Calculated properties

When Pd$_{2}$NpGe$_{2}$ (space group I4/mmm) is calculated with HISS, the magnetic moment per atom is 0.85 μB/atom. We ran r2SCAN on UNa$_{2}$S$_{3}$ (space group C2/m) and found that its magnetic moment per atom is 0.33 μB/atom. We ran PBEsol on the (110) Pt$_{2}$Fe surface (space group I4/mmm) (9.6 Å film) and found that its magnetic moment per atom is 1.24 μB/atom. We ran rVV10 on an isolated sheet of MnS$_{5}$F (space group P1) (2 layers) and found that its magnetic moment per atom is 0.50 μB/atom. We ran HSE06+D3(BJ) on VWNb$_{2}$S$_{8}$ (space group Pmm2) (remark: doubtful) and found that its magnetic moment per atom is 0.21 μB/atom. As measured, Ni2Fe (alloy, Fm-3m) has a saturation moment per atom of 1.444 μB (2 K, SQUID). When Ni$_{2}$Fe (space group P-62m) is calculated with r2SCAN, the magnetic moment per atom is 1.37 μB/atom. We ran HSE06 on the (010) Ni$_{5}$Ir surface (space group Amm2) (5.1 Å film) and found that its magnetic moment per atom is 1.00 μB/atom. We ran r2SCAN on the (10-10) VAgK$_{2}$Cl$_{6}$ surface (space group P-3m1) (5.9 Å film) and found that its magnetic moment per atom is 0.20 μB/atom. When the (10-10) SnIrNp surface (space group P-62m) (19.0 Å film) is calculated with optPBE-vdW, the magnetic moment per atom is 1.13 μB/atom. When the (110) FeLa$_{2}$Ge$_{4}$ surface (space group Amm2) (7.6 Å film) is calculated with PBEsol (remark: doubtful), the magnetic moment per atom is 0.18 μB/atom. We ran PBEsol on the (110) CoMgAs surface (space group Pnma) (5.0 Å film) and found that its magnetic moment per atom is 0.18 μB/atom. We ran PBEsol on the (100) RuMnCaSi$_{2}$ surface (space group I-4m2) (7.9 Å film) and found that its magnetic moment per atom is 0.57 μB/atom. When an isolated sheet of Pt$_{3}$V$_{2}$S$_{3}$Se$_{7}$ (space group Cm) (2 layers) is calculated with r2SCAN+D3(BJ)-ATM, the magnetic moment per atom is 0.13 μB/atom. When Zr$_{2}$MnIn$_{2}$Se$_{6}$ (space group C2/m) is calculated with HSE06, the magnetic moment per atom is 0.45 μB/atom. When Cu$_{3}$CoPd$_{4}$O$_{8}$ (space group R-3m) is calculated with r2SCAN, the magnetic moment per atom is 0.31 μB/atom. When RuEu$_{2}$H$_{6}$ (space group Fm-3m) is calculated with r2SCAN, the magnetic moment per atom is 1.56 μB/atom.